{"compound": "SnO2", "space_group": "#122", "method": "DFT-PBEsol", "volume per atom [Å3/atom]": 22.0, "observed": "SnO2 (P42/mnm): volume 11.92 Å³/atom (diffraction)"}
{"compound": "MoSi2-type AlCr2", "system": "at a pressure of 2 GPa", "method": "DFT-HSE06", "volume per atom [Å3/atom]": 12.1}
{"compound": "SnZnY", "space_group": "#194", "method": "DFT-r2SCAN", "volume per atom [Å3/atom]": 22.5}
{"compound": "FeSc2SrO6", "space_group": "#148", "method": "CHGNet 0.3.0 (machine-learned potential)", "volume per atom [Å3/atom]": 13.5}
{"compound": "TlPd2La2", "space_group": "#127", "system": "at a pressure of 3 GPa", "method": "DFT-r2SCAN", "volume per atom [Å3/atom]": 24.2}
{"compound": "Sn2InAuNi8", "space_group": "#156", "method": "SevenNet-l3i5 (machine-learned potential)", "volume per atom [Å3/atom]": 13.9}
{"compound": "SnSTe", "space_group": "Cm", "method": "r2SCAN+rVV10", "volume per atom [Å3/atom]": 29.5}
{"compound": "Sc2Sb2Se3Te3", "space_group": "#44", "method": "PET-OMat-S (machine-learned potential)", "volume per atom [Å3/atom]": 28.2}
{"compound": "VNbHf2N4", "space_group": "#2", "system": "ordered P-1 structure with 80% unlike-atom pairs", "method": "DFT-PBEsol", "volume per atom [Å3/atom]": 10.6}
{"compound": "CsCl-type CoSi", "space_group": "Pm-3m", "system": "-1.5% biaxial strain in the (001) plane", "method": "DFT-PBEsol", "volume per atom [Å3/atom]": 10.5}
{"compound": "H8N2ClF", "space_group": "#216", "method": "DFT-PBEsol", "volume per atom [Å3/atom]": 7.6}
{"compound": "Ge2Si7C", "space_group": "Imm2", "method": "GFN1-xTB (tight binding)", "volume per atom [Å3/atom]": 20.1}